Calculated properties

In the lab, URh2Si2 (I4/mmm) shows a volume of 16.10 Å³/atom (diffraction). With r²SCAN, we obtain for URh2Si2 [I4/mmm] an atomic volume of 16.4 Å³/atom. With HSE, we obtain for Na5H4F [R-3m] (-0.5% (0001) biaxial strain) an ε⊥ (normal to the (0001) plane) of 0.196 %. Calculations on Au3Sn4 [R-3m] with GGA-PBEsol yield an atomic volume of 23.5 Å³/atom. Calculations on CsDyO2 [R-3m] with SevenNet-0 (machine-learned potential) yield an atomic volume of 18.8 Å³/atom. With r²SCAN-L, we obtain for CsKCuBrCl6 [P42/mmc] (remark: doubtful: it includes the strain energy of another functional's geometry) a formation energy per atom of -1.15 eV/atom. Calculations on Ta2Co [I4/mcm] (+1.6% uniaxial strain along [001]) with GGA-PBEsol (remark: doubtful: the average over energy may be far from the value at the Fermi level itself, and can even change the other way) yield a mean density of states in a window of roughly ±0.2 eV centred on EF of 0.842 states/eV per atom. With PBEsol+DMFT, we obtain for Ta4FeCu3 [Pmmm] a long-time d-shell moment in the paramagnet (maximum over sites) of 0.873 μ_B, a maximum equal-time d-shell moment of 1.884 μ_B and a quasiparticle mass enhancement of 1.536. Calculations on K2CaBr4 [I4/mmm] with PET-OMat-S (machine-learned potential) yield an atomic volume of 38.9 Å³/atom. With PBEsol+SOC, we obtain for UGa [Cmmm] (relaxed from Cmcm) (remark: doubtful) a mean density of states in a window of roughly ±0.4 eV centred on EF of 2.030 states/eV per atom, a largest local magnetic moment (spin contribution) of 0.668 μ_B, a magnitude of the largest atomic orbital magnetic moment of 0.330 μ_B and an energy relative to the Cmmm phase of 2.93 meV/atom. Calculations on LaSb [P4/mmm] with r²SCAN yield a mean density of states in a window of roughly ±0.2 eV centred on EF of 0.504 states/eV per atom and an average Fermi velocity of 3.676 10⁵ m/s. Calculations on Ti2Cu3 [I4/mmm] (+2.25% shear, axes [001] and [100]) with LDA (remark: doubtful) yield an E(ε) − E(0) of 1.540 meV/atom and a shear stress τ of 1.716 GPa. Calculations on ZrTi3Pt4In2Sb2 [C2] with GGA-PBEsol yield a formation energy per atom of -0.81 eV/atom. Calculations on BeAs2 [C2/c] (at 16 GPa) with GGA-PBEsol yield an atomic volume of 16.1 Å³/atom. With rev-vdW-DF2, we obtain for VPtS3Se [Pm] a formation energy per atom of -0.64 eV/atom. With r²SCAN, we obtain for GeSi7 [I-42m] a theoretical band gap of 0.69 eV. With GGA-PBEsol, we obtain for HfAuAg [I4mm] an atomic volume of 17.9 Å³/atom.